{"compound": "SC16 AlAs", "experimental value": "AlAs (F-43m): bulk modulus 78.1 GPa", "method": "GFN1-xTB (tight binding)", "bulk modulus K [GPa]": 67}
{"compound": "RuCu4Al10", "space_group": "R-3m", "system": "+2.4% biaxial strain in the (0001) plane", "method": "DFT (PBEsol)", "N(E) within ~0.4 eV of EF [states/eV per atom]": 0.348, "strain energy Es [meV atom⁻¹]": 10.34, "mean in-plane normal stress in the tension-positive convention [GPa]": 4.422}
{"compound": "Ge₂Si₇Sn", "space_group": "R3m", "system": "+0.75% equibiaxial strain in (0001)", "method": "GFN1-xTB (tight binding)", "computed bandgap energy [eV]": 0.00}
{"compound": "K₅NaTe₃", "space_group": "P6̄2m", "method": "DFT-LDA", "computed bandgap energy [eV]": 0.94}
{"compound": "Cu₂GePbS₄", "space_group": "I4̄", "system": "+1.2% equibiaxial strain in (001)", "experimental value": "unstrained Cu2GePbS4 (P31): smallest direct gap 1.78 eV (powder, diffuse reflectance)", "method": "HSE06 hybrid DFT", "computed lowest direct band-gap energy E_dir [eV]": 2.031}
{"compound": "Si₂Sn", "space_group": "I4̄m2", "system": "-1.6% equibiaxial strain in (110)", "method": "HSE06 hybrid DFT", "computed lowest direct band-gap energy E_dir [eV]": 0.753}
{"compound": "GaO₃Sc", "space_group": "R32", "method": "DFT (PBE)", "elastic stiffness c33 [GPa]": 271.3, "elastic stiffness c44 [GPa]": 69.02, "Poisson's ratio from the Hill-averaged bulk and shear moduli": 0.315, "longitudinal wave velocity of the polycrystalline aggregate [km s⁻¹]": 7.653, "speed of sound (shear waves, polycrystal) [km s⁻¹]": 3.979, "Debye temperature from elastic wave velocities [K]": 595.0}
{"compound": "β-Ga2O3", "space_group": "C2/m", "experimental value": "volume 10.44 Å³/atom (273 K, diffraction)", "method": "WC", "atomic volume [Å^3/atom]": 10.7}